Calculated properties

Within PET-OMat-S (machine-learned potential), BaSr5Ni2O8 in C2 is found to have a volume per atom of 16.5 A^3/atom.
MgIr2Ga in P4/mmm (+1.5% biaxial strain in the (100) plane) was studied in AM05, where its N(E) within ~0.2 eV of EF equals 0.317 states/eV per atom and its Fermi velocity averaged over the Fermi surface equals 7.828 10⁵ m/s.
Within MEAM (force field), rock-salt TiC in Fm-3m (+1% uniaxial strain along [111]) is found to have a volume per atom of 10.8 A^3/atom. In the lab, unstrained TiC (Fm-3m) shows a volume of 10.13 Å³/atom (diffraction).
Within MACE-MPA-0 (machine-learned potential), Mn3ZnS2Te2 in Pm (remark: doubtful) is found to have a polycrystalline shear modulus in the Voigt-Reuss-Hill approximation of 15.22 GPa, an aggregate Young's modulus Y (VRH) of 39.80 GPa, a ν_VRH of 0.308, a polycrystalline longitudinal sound velocity of 3.567 km/s, a polycrystalline transverse sound velocity of 1.880 km/s and a ΘD (elastic) of 209.9 K.
Li2LaInO4 in I-42m was studied in r2SCAN+D3(BJ)-ATM, where its calculated bandgap equals 3.73 eV.
Within r²SCAN, HfTiSi2O8 in I-4m2 is found to have a density ρ of 5.537 g cm⁻³, an average nearest-neighbor distance of 1.693 angstrom, an a-axis length of 6.449 angstrom, a unit cell dimension c of 5.921 angstrom and an average Ti-site bond length (8 nearest neighbors) of 2.121 angstrom.
Within PET-MAD-S 1.6 (machine-learned potential), ScPdCuSn in F-43m is found to have a formation energy of -0.65 eV per atom.
Within r²SCAN, 21R-SiC in R3m (+1.2% uniaxial strain along [1-100]) is found to have a volume per atom of 10.4 A^3/atom. Measurements on unstrained SiC (P3m1) find a volume of 10.33 Å³/atom (diffraction).
Within r2SCAN+D3(BJ)-ATM, Sr3CaSO3 in Amm2 is found to have a hole eff. mass (directional harmonic avg.) of 0.809 mₑ and a highest Γ-point phonon frequency of the simulation cell of 401.2 1/cm.
Ca2PdNiZn in Imm2 was studied in vdW-DF-cx, where its N(E) within ~0.2 eV of EF equals 0.457 states/eV per atom.
zinc germanium arsenide (ZnGeAs2) in R3m was studied in r²SCAN, where its volume per atom equals 22.8 A^3/atom. In experiments on ZnGeAs2 (I-42d), the volume is 22.40 Å³/atom (diffraction).
LiSrSb in P-6m2 was studied in PBEsol (remark: doubtful), where its low-frequency dielectric constant equals 19.7.
PtS in P42/mmc (-1% uniaxial strain along [100]) was studied in WC, where its volume per atom equals 18.3 A^3/atom. In the lab, unstrained PtS (P42/mmc) shows a volume of 18.36 Å³/atom (diffraction).
Within MACE-MPA-0 (machine-learned potential), NaAgCdPbO4 in I-4 is found to have a volume per atom of 17.7 A^3/atom.
NiPd5 in P-62m was studied in r²SCAN, where its wavenumber of the lowest-lying optical phonon at the Brillouin zone centre (negative if imaginary) equals -233.4 1/cm.
Within PBEsol, AuAlS2 in R-3m is found to have an orientationally averaged electronic relative permittivity εr,∞ of 8.133, a static refractive index n(0) averaged over directions of 2.852 and an optical birefringence (extraordinary minus ordinary) of 0.366.
RuNi2Ag in R-3m (on the lattice of CoNi2Ag) was studied in PBEsol (remark: doubtful), where its Fermi velocity averaged over the Fermi surface equals 3.272 10⁵ m/s.
SrPt2Al in R-3m was studied in PBEsol (remark: without LO-TO splitting), where its maximum zone-center phonon frequency (no LO-TO splitting) equals 320 1/cm.
B5N4As in I-4 was studied in r²SCAN (remark: without LO-TO splitting), where its maximum zone-center phonon frequency (no LO-TO splitting) equals 1035 1/cm.
WMo5Al2 in P-4m2 was studied in PBEsol, where its formation energy equals -0.22 eV per atom.
Within r²SCAN, MgV3N in Pm-3m is found to have a calculated bandgap of 0.00 eV.
ZrNbSe4 in I-4m2 was studied in PBEsol, where its formation energy equals -0.89 eV per atom.
Within r²SCAN, indium(III) nitride (InN) in F-43m (-3% biaxial strain in the (110) plane) is found to have a volume per atom of 15.1 A^3/atom. In experiments on unstrained InN (P63mc), the volume is 15.39 Å³/atom (diffraction).
Within HSE06, Au5Ag in Cmmm (+1% uniaxial strain along [010]) is found to have a volume per atom of 17.6 A^3/atom.
Within BEEF-vdW, zinc telluride (ZnTe) in P6422 (+2.4% biaxial strain in the (11-20) plane) is found to have a volume per atom of 28.3 A^3/atom. Measurements on unstrained ZnTe (F-43m) find a volume of 28.22 Å³/atom (diffraction).
CsCuSe in Cmcm was studied in PBE0+SOC, where its calculated bandgap equals 3.41 eV.
Within PBEsol, SbInO3 in Pna21 is found to have a low-frequency dielectric constant of 40.3.
Nb3Zn in Pm-3m (on the lattice of Zr3Zn) was studied in PBEsol, where its wavenumber of the lowest-lying optical phonon at the Brillouin zone centre (negative if imaginary) equals 127.5 1/cm.
Within r²SCAN, Au2SbAsS4 in P1 (-1% biaxial strain in the (010) plane) is found to have a volume per atom of 26.1 A^3/atom.
KLiGeCl6 in F-43m was studied in PBEsol (remark: without LO-TO splitting), where its maximum zone-center phonon frequency (no LO-TO splitting) equals 325 1/cm.
Lu2Hf2O5Se2 in I4/mmm was studied in r²SCAN, where its wavenumber of the lowest-lying optical phonon at the Brillouin zone centre (negative if imaginary) equals 46.60 1/cm, its orientationally averaged electronic relative permittivity εr,∞ equals 5.296, its static refractive index n(0) averaged over directions equals 2.301 and its optical birefringence (extraordinary minus ordinary) equals -0.102.
Ti5Re3 in P4/mmm was studied in PBEsol, where its N(E) within ~0.2 eV of EF equals 1.260 states/eV per atom, its polycrystalline shear modulus in the Voigt-Reuss-Hill approximation equals 61.27 GPa, its aggregate Young's modulus Y (VRH) equals 165.3 GPa, its elastic tensor component C11 equals 328.4 GPa, its elastic tensor component C12 equals 129.7 GPa and its elastic tensor component C13 equals 118.7 GPa.